When a (010)-oriented surface of Cu2ZnSiSSe3 in Cm, monoclinic (15.4 Å thick layer) is calculated with HSEsol, the calculated bandgap is 2.06 eV.

We ran HSEsol on ordered SrS0.25Te0.125Se0.625 in Immm, orthorhombic and found that its calculated bandgap is 2.81 eV.

We ran hybrid DFT (HSE06) on the (001) surface of CoCu2 in P2/m (18.5 Å film) and found that its calculated bandgap is 0.00 eV.

We ran hybrid DFT (HSE06) on Ba6PtNi in P-31c, trigonal and found that its calculated bandgap is 0.00 eV.

When a (010)-oriented surface of ordered PbS0.2Te0.8 in C2/m, monoclinic (4.5 Å thick layer) is calculated with rev-vdW-DF2, the calculated bandgap is 1.03 eV.

When Ba2IrO4 in I4/mmm, tetragonal is calculated with TM, the calculated bandgap is 0.00 eV. In the lab, Ba2IrO4 (I4/mmm) shows a band gap of 0.11 eV (film, 295 K, optical absorption edge).

When ordered V2Al0.5Ga0.5 in Cmmm, orthorhombic is calculated with DFT (PBEsol), the calculated bandgap is 0.00 eV.

We ran DFT (LDA) on a (100)-oriented surface of Pb3Sn2Se2Te3 in C2/m, monoclinic (19.1 Å thick layer) and found that its calculated bandgap is 0.17 eV.

When a (110)-oriented surface of Sr4CaZn in P4/mmm, tetragonal (11.1 Å thick layer) is calculated with hybrid DFT (HSE06), the calculated bandgap is 0.00 eV.

When a thin (001)-oriented layer of Au2Cu3 (≈15 Å thick, Au → Pd substitution at the outermost Au sites) is calculated with HSEsol+SOC, the calculated bandgap is 0.00 eV.

We ran hybrid DFT (HSE06) on a (110) film of MgAgBi (about 12 Å thick, with Hg for the outermost Ag) and found that its calculated bandgap is 0.00 eV.

We ran HISS on a (100)-oriented surface of Sn4PSe3 in I4/mmm, tetragonal (8.7 Å thick layer) and found that its calculated bandgap is 0.00 eV.